PET-OMat-S (machine-learned potential) predicts that CuZnSTe [R3m] has a bulk elastic modulus of 56 GPa. PBE predicts that ZnPt [P-6m2] has a mean density of states in a window of roughly ±0.2 eV centred on E_F of 0.494 states/eV per atom, an average Fermi velocity of 7.181 10⁵ m/s, a ħω_p (directional average) of 7.726 eV, a bare in-plane plasma frequency ω_p,ab of 7.076 eV, a ħω_p,c of 8.885 eV and a bulk resistivity × MFP, directional mean of 7.445 10⁻¹⁶ Ω m². SevenNet-l3i5 (machine-learned potential) gives RbYS2 [R-3m] (+0.8% biaxial strain in the (0001) plane) a mean atomic volume of 28.1 Å³/atom. Experimentally, unstrained RbYS2 (R-3m) has a volume of 26.95 Å³/atom (302 K, diffraction). SevenNet-0 (machine-learned potential) gives δ-titanium(III) nitride (-0.5% equibiaxial strain in (110)) a strain energy of 0.761 meV per atom and a mean in-plane stress σ_∥ (positive = tensile) of -2.543 GPa. PBE+D3(BJ) predicts that β-Sn [I41/amd] (+0.8% biaxial strain in the (001) plane) has a mean density of states in a window of roughly ±0.2 eV centred on E_F of 0.478 states/eV per atom, an average Fermi velocity of 12.89 10⁵ m/s, a ħω_p (directional average) of 9.076 eV, a bare in-plane plasma frequency ω_p,ab of 9.341 eV, a ħω_p,c of 8.520 eV and a bulk resistivity × MFP, directional mean of 8.321 10⁻¹⁶ Ω m². r2SCAN predicts that TaNb [Pm-3m, cubic] has a mean atomic volume of 18.0 Å³/atom. WC gives AlBNP [P3m1] (at 8 GPa) a mean atomic volume of 11.0 Å³/atom. PBEsol gives Ir3Pt [Pm-3m] a longitudinal acoustic velocity (polycrystalline average) of 5.242 km s⁻¹, a polycrystalline transverse sound velocity of 2.917 km s⁻¹ and a θ_D from elastic constants of 398.8 K. PET-OMAD-S (machine-learned potential) predicts that LiMgPdSn [F-43m, cubic] has a mean atomic volume of 16.6 Å³/atom. In the lab, it shows a volume of 16.54 Å³/atom (diffraction). r2SCAN predicts that AlBPSb [P3m1] (+0.8% uniaxial strain along [0001]) has a mean atomic volume of 19.6 Å³/atom. HSE06@PBE gives caesium silver bismuth bromide (Cs2AgBiBr6) [Fm-3m, cubic] a computed bandgap of 2.16 eV. In the lab, it shows a band gap of 1.9 eV (double perovskite). rigid-ion Morse (force field) predicts that MgZnO2 [P-6m2] (-1% biaxial strain in the (0001) plane) has a strain energy of 2.045 meV per atom and a mean in-plane stress σ_∥ (positive = tensile) of -3.058 GPa. PBEsol gives ScAl2N3 [I-4m2, tetragonal] (-0.5% [110] uniaxial strain) an a-axis lattice constant of 3.196 Å, a c-axis length of 13.69 Å, a mass density of 3.348 g/cm^3, an avg. NN distance r_NN of 1.941 Å, a shortest Al–neighbor distance in the first coordination shell of 1.917 Å and a maximum first-shell Al–neighbour separation r_max of 1.919 Å. rev-vdW-DF2 predicts that boron nitride (BN) [Fmm2, orthorhombic] (+3% equibiaxial strain in (010)) has a bulk elastic modulus of 103 GPa. In experiments on unstrained BN (zinc blende, F-43m), the bulk modulus is 400 GPa (300 K). PBEsol predicts that Ni2AgIn [Fm-3m, cubic] has a mass density of 10.05 g/cm^3, an avg. NN distance r_NN of 2.633 Å, an a-axis lattice constant of 6.080 Å and an average distance from the In site to its 8 nearest neighbors of 2.633 Å. LDA predicts that TiNi2Al [Fm-3m, cubic] has a formation energy per atom of -0.67 eV/atom. vdW-DF-cx predicts that copper thiogallate (CuGaS2) [R-3m, rhombohedral] has a lowest zone-centre optic mode frequency (negative when imaginary) of 56.27 cm^-1. PET-OMAD-S (machine-learned potential) gives BeTiSi [P63/mmc] a shear modulus (VRH average) of 80.60 GPa, an E_VRH of 199.4 GPa, a C11 of 303.4 GPa, a C12 of 44.09 GPa, a C13 of 111.4 GPa and a C33 of 113.3 GPa. r2SCAN gives rock-salt titanium(IV) carbide a mean density of states in a window of roughly ±0.2 eV centred on E_F of 0.129 states/eV per atom, a ħω_p (directional average) of 3.816 eV and a bulk resistivity × MFP, directional mean of 23.28 10⁻¹⁶ Ω m². revPBE predicts that NaYSe2 [R-3m, rhombohedral] (-1.6% equibiaxial strain in (0001)) has a strain energy of 4.067 meV per atom and a mean in-plane stress σ_∥ (positive = tensile) of -1.527 GPa. LDA gives rock-salt KCl [Fm-3m] a C44 of 6.35 GPa, a Voigt-Reuss-Hill Poisson ratio ν_VRH of 0.294, a longitudinal acoustic velocity (polycrystalline average) of 4.301 km s⁻¹, a polycrystalline transverse sound velocity of 2.322 km s⁻¹ and a θ_D from elastic constants of 254.7 K. Experimentally, it has a C44 of 6.31 GPa (NaCl type, single crystal, 298 K, adiabatic), a Poisson's ratio of 0.28 (rock salt, 298 K, Hill average from single-crystal elastic constants, ultrasonic pulse), a longitudinal speed of sound of 3.929 km/s (rock salt, single crystal, 298 K, Hill average of single-crystal elastic constants, ultrasonic pulse), a transverse speed of sound of 2.178 km/s (NaCl structure, polycrystal, derived from elastic constants and density, VRH average) and a Debye temperature of 230 K (sylvite). PET-OMAD-S (machine-learned potential) gives YRh3C [Pm-3m, cubic] a longitudinal acoustic velocity (polycrystalline average) of 5.658 km s⁻¹, a polycrystalline transverse sound velocity of 2.864 km s⁻¹ and a θ_D from elastic constants of 396.8 K. PBEsol gives TlYS2 [R-3m, rhombohedral] a m_h* (harmonic average over directions) of 0.308 m_0, a shear modulus (VRH average) of 29.49 GPa, an E_VRH of 74.35 GPa, a C11 of 92.66 GPa and a C12 of 26.69 GPa. PBEsol predicts that HfZrNi4Si4 [Cmmm] has a mean density of states in a window of roughly ±0.4 eV centred on E_F of 0.576 states/eV per atom, a shear modulus (VRH average) of 88.25 GPa, an E_VRH of 229.1 GPa, a highest Γ-point phonon frequency of the simulation cell of 511.5 cm^-1, a ΔH_mix relative to ZrNi2Si2 (I4/mmm) and HfNi2Si2 (I4/mmm) of 0.138 meV per atom and a Voigt-Reuss-Hill Poisson ratio ν_VRH of 0.298. AM05 predicts that silicon(IV) oxide (SiO2) [I41/amd, tetragonal] has a mean atomic volume of 8.7 Å³/atom. In the lab, SiO2 (P3221) shows a volume of 13.03 Å³/atom (diffraction). r2SCAN predicts that GaAlP2 [P-4m2, tetragonal] has a m_h* (harmonic average over directions) of 0.299 m_0. PBEsol gives Nb2Mo3 [R-3m, rhombohedral] a mean density of states in a window of roughly ±0.2 eV centred on E_F of 0.572 states/eV per atom, a shear modulus (VRH average) of 95.96 GPa, an E_VRH of 254.1 GPa, a C11 of 365.0 GPa, a C12 of 169.4 GPa and a C13 of 190.6 GPa. PBEsol gives rock-salt RbF [Fm-3m] an a-axis lattice constant of 5.609 Å, a mass density of 3.931 g/cm^3, an avg. NN distance r_NN of 2.805 Å, a shortest F–neighbor distance in the first coordination shell of 2.805 Å and a maximum first-shell F–neighbour separation r_max of 2.805 Å. When it is measured, a = 5.59 Å (fcc, 0 K, extrapolated from room temperature to static limit, zero-point motion removed) and the density is 3.844 g/cm³ (NaCl structure, 298 K, X-ray density, X-ray diffraction). BLYP predicts that rock-salt yttrium monoarsenide (remark: without LO-TO splitting) has a top zone-centre optical mode of 156 cm^-1. PBEsol predicts that barium lead oxide (BaPbO3) [R3m, rhombohedral] has a mean atomic volume of 15.7 Å³/atom. In experiments on BaPbO3 (C2/m), the volume is 15.47 Å³/atom (diffraction). r2SCAN predicts that TlCl [Fm-3m] has a mean atomic volume of 33.2 Å³/atom. As measured, TlCl (Pm-3m) has a volume of 29.68 Å³/atom (diffraction). PBEsol predicts that body-centered cubic vanadium metal (P = 16 GPa) has an electronic mean free path ℓ at room temperature of 1.920 nm.